Computed values

compound & space group & observed & functional & result \\
\hline
ZnNiF6 & R-3, no. 148 & - & HSE06 & high-frequency relative permittivity 3.28; optical index n 1.81; optical anisotropy Δn 0.045; electronic zero-frequency reflectivity R(0) 0.083; electronic polarizability 9.12 Å³ per formula unit \\
aluminium phosphate (AlPO4) & P21, no. 4 & AlPO4 (P3221): electronic permittivity = 2.35 (along c, optical value quoted from Weber's handbook); AlPO4 (berlinite, P3121): refractive index = 1.524 (mean of ordinary and extraordinary indices, wavelength not clearly stated) & HSE06 & high-frequency relative permittivity 2.06; optical index n 1.44; optical anisotropy Δn 0.003; electronic zero-frequency reflectivity R(0) 0.032; electronic polarizability 5.75 Å³ per formula unit \\
CaZn3O4 & Cm, no. 8 & - & r2SCAN & high-frequency relative permittivity 4.01; lattice contribution to the permittivity ε_latt 5.11; optical index n 2.00; optical anisotropy Δn 0.032; electronic zero-frequency reflectivity R(0) 0.111; electronic polarizability 12.5 Å³ per formula unit \\
Cu2InAlS4 & I-4, no. 82 & - & HSE06 & high-frequency relative permittivity 6.09; optical index n 2.47; optical anisotropy Δn 0.007; electronic zero-frequency reflectivity R(0) 0.179; electronic polarizability 23.7 Å³ per formula unit \\